DFT results

[rev-vdW-DF2] BP (boron phosphide) (space group Fmm2): volume per atom = 16.5 Å3/atom; vs observed: BP (F-43m): volume 11.77 Å³/atom (diffraction)
[r2SCAN+D3(BJ)] InGaS2 (space group P-6m2): theoretical Eg = 1.42 eV